First-principles data

With GGA-PBEsol, we obtain for In2O3 (space group #194) (at 6 GPa) a mean atomic volume of 13 Å³/atom. Measurements on In2O3 (R-3c) at ambient pressure find a volume of 12.61 Å³/atom (diffraction). With r²SCAN, we obtain for Rh2PdAuNi4Ge4 (space group I4mm) (+0.8% biaxial strain in the (001) plane) a mean atomic volume of 14 Å³/atom. Calculations on ordered ZnS0.5Se0.5 (space group #115) with MACE-MPA-0+D3(BJ) (machine-learned potential) yield a mean atomic volume of 21 Å³/atom. Calculations on HgMoF6 (space group #166) with GGA-PBEsol (remark: doubtful: two programs disagree under PBEsol) yield a mean atomic volume of 22 Å³/atom. Calculations on Ta2Nb2Ru (space group #139) with GGA-PBEsol (remark: doubtful: it relaxed to a cell whose proportions differ from the given one's by over 8%) yield a mean atomic volume of 17 Å³/atom. With HSE, we obtain for Ni2B (space group I4/mcm) (at 6 GPa) a mean atomic volume of 8 Å³/atom. When Ni2B (I4/mcm) at ambient pressure is measured, the volume is 8.82 Å³/atom (diffraction). Calculations on LaHfTaO6 (space group #102) with GGA-PBEsol yield a mean atomic volume of 14 Å³/atom. Calculations on Cu2ZnI4 (space group #121) with PET-MAD-S 1.6 (machine-learned potential) yield a mean atomic volume of 31 Å³/atom. With SevenNet-l3i5 (machine-learned potential), we obtain for Sn3Ge4S3Se4 (space group #160) a mean atomic volume of 25 Å³/atom. Calculations on Cd2ZnSe2Te (space group #44) with Stillinger-Weber (force field) yield a mean atomic volume of 28 Å³/atom. Calculations on BaGaSi (space group #129) with GGA-PBEsol yield a mean atomic volume of 26 Å³/atom. Calculations on CrB-type ScSi with r²SCAN yield a mean atomic volume of 18 Å³/atom.